First-principles data

GFN1-xTB (tight binding) predicts that rhombohedral Si<sub>7</sub>C<sub>5</sub>Ge<sub>2</sub> in R3m, #160 (at 1 GPa) has a calculated band gap E<sub>g</sub> of 0.00 eV.
HSE06 gives ilmenite-type ZnSiO3 in R-3 (-1% biaxial strain in the (10-10) plane) a calculated band gap E<sub>g</sub> of 6.02 eV.
PBEsol gives tetragonal Sc<sub>4</sub>Fe in I4/m, #87 (+1.5% strain applied along the [001] axis) a calculated band gap E<sub>g</sub> of 0.00 eV.
PBEsol+D3(BJ) gives C25H23NSe in C2 a calculated band gap E<sub>g</sub> of 1.80 eV.
HSE06 gives tetragonal Ag<sub>2</sub>CdSnTe<sub>4</sub> in I-42m, #121 (+2% strain applied along the [001] axis) a calculated band gap E<sub>g</sub> of 0.55 eV.
LDA gives trigonal SiSb<sub>4</sub>Te<sub>7</sub> in P-3m1, #164 a calculated band gap E<sub>g</sub> of 0.21 eV.
AM05 predicts that tetragonal LaZrPd<sub>6</sub> in P4/mmm, #123 has a calculated band gap E<sub>g</sub> of 0.00 eV.
PBEsol gives cubic Fe<sub>7</sub>Co in Fm-3m, #225 (remark: doubtful) a calculated band gap E<sub>g</sub> of 0.00 eV.
AM05 predicts that LiScPdGe in P-43m has a calculated band gap E<sub>g</sub> of 0.00 eV.
r2SCAN predicts that AgCO3 in R-3c (+2% biaxial strain in the (0001) plane) has a calculated band gap E<sub>g</sub> of 0.00 eV.
MN15-L gives monoclinic Hg<sub>3</sub>BiI<sub>3</sub> in Pm, #6 a calculated band gap E<sub>g</sub> of 0.00 eV.
HISS predicts that monoclinic CH<sub>7</sub>N<sub>7</sub>O<sub>4</sub> in Pc, #7 ((001) in-plane biaxial strain of -3%, no out-of-plane cell relaxation) has a calculated band gap E<sub>g</sub> of 4.04 eV.
HSE06 gives Ti3Ni3PtSb4 in Cm a calculated band gap E<sub>g</sub> of 0.67 eV.
In the lab, BiI (C2/m) shows a band gap of 0.14 eV (ARPES on cleaved). rev-vdW-DF2 predicts that BiI in F-43m has a calculated band gap E<sub>g</sub> of 0.00 eV.
HSE06 predicts that orthorhombic CdHg<sub>3</sub>MgSe<sub>5</sub> in Imm2, #44 (at 3 GPa) has a calculated band gap E<sub>g</sub> of 0.89 eV.
Experimentally, NbC0.5 (alloy, orthorhombic) has a band gap of 0 eV (a metal, no gap). WC predicts that β-diniobium carbide has a calculated band gap E<sub>g</sub> of 0.00 eV.
r2SCAN predicts that monoclinic AlBiO<sub>3</sub> in C2/m, #12 has a calculated band gap E<sub>g</sub> of 2.88 eV.
HSE06 predicts that tetragonal In<sub>7</sub>P<sub>5</sub>As<sub>2</sub> in I-4m2, #119 (+1.5% (100) biaxial strain) has a calculated band gap E<sub>g</sub> of 0.84 eV.
In experiments on unstrained PbO2 (β, P42/mnm), the optical gap is 1.7 eV. mBJ gives pyrite-type PbO2 in Pa-3 (+3% uniaxial strain along [001]) (remark: doubtful: so small a gap may close between the k-points) a calculated band gap E<sub>g</sub> of 0.02 eV.
HISS gives orthorhombic ZrPd<sub>6</sub>Ga in Amm2, #38 (+1% (001) biaxial strain) a calculated band gap E<sub>g</sub> of 0.00 eV.
PBEsol gives La2NiCdO6 in R-3 (on the lattice of La2NiZnO6) a calculated band gap E<sub>g</sub> of 1.37 eV.
HSE06 predicts that orthorhombic PbTiSe<sub>3</sub> in Amm2, #38 has a calculated band gap E<sub>g</sub> of 0.95 eV.
r2SCAN gives tetragonal Ti<sub>3</sub>NbCoAl<sub>5</sub> in P4mm, #99 (-1% strain applied along the [001] axis) a calculated band gap E<sub>g</sub> of 0.00 eV.
r2SCAN+rVV10 gives monoclinic Ge<sub>2</sub>Pb<sub>7</sub>C<sub>3</sub> in Cm, #8 a calculated band gap E<sub>g</sub> of 0.00 eV.
LDA gives monoclinic Te<sub>3</sub>Se<sub>4</sub> in C2/m, #12 (at 4.5 GPa) (remark: doubtful: it relaxed to a cell whose proportions differ from the given one's by over 8%) a calculated band gap E<sub>g</sub> of 0.00 eV.
WC gives tetragonal Ta<sub>5</sub>Fe in P4/mmm, #123 a calculated band gap E<sub>g</sub> of 0.00 eV.
HSE06 gives trigonal Pt<sub>3</sub>ZrTeSe<sub>7</sub> in P3m1, #156 (at 1 GPa) a calculated band gap E<sub>g</sub> of 0.00 eV.
HSE06+D3 predicts that monoclinic BaSrBi<sub>4</sub>O<sub>8</sub> in Cm, #8 (remark: doubtful: this method may have relaxed the cell to another structure than the given one) has a calculated band gap E<sub>g</sub> of 3.89 eV.
HSE06 gives rhombohedral In<sub>3</sub>GaN<sub>4</sub> in R-3m, #166 (at 5 GPa) a calculated band gap E<sub>g</sub> of 1.65 eV.
HSE06+D3(BJ) predicts that monoclinic PdPbS<sub>4</sub> in P2/m, #10 has a calculated band gap E<sub>g</sub> of 0.00 eV.
HSE06 predicts that rhombohedral Ge<sub>7</sub>Si<sub>2</sub>C in R3m, #160 has a calculated band gap E<sub>g</sub> of 0.00 eV.
PBEsol+SOC gives ScMnGe in I4/mmm a calculated band gap E<sub>g</sub> of 0.00 eV.